DFT results

formula	symmetry	functional	atomic volume [Å³ per atom]	measured
Cd4Zn4S7	F-43m	DFT (r2SCAN)	22	-
Zr2Pb2C	P-3m1	DFT (r2SCAN)	23	-
LaYPd$_2$As$_2$O$_2$	P4mm, no. 99	DFT (r2SCAN)	18	-
In$_{15}$IrTaV$_{15}$O$_{64}$	P1, no. 1	DFT (r2SCAN)	11	-
BaPtAu$_2$Ga$_4$	P4/mmm, no. 123	DFT-PBEsol	20	-
HfCo2	P63/mmc	DFT (r2SCAN)	14	HfCo2 (Fd-3m): volume = 13.68 Å³/atom (diffraction)
Gd$_2$HfO$_5$	Pnma, no. 62	DFT (r2SCAN)	15	-
Al$_3$SbTe$_3$	Pmn2$_1$, no. 31	r²SCAN+rVV10	31	-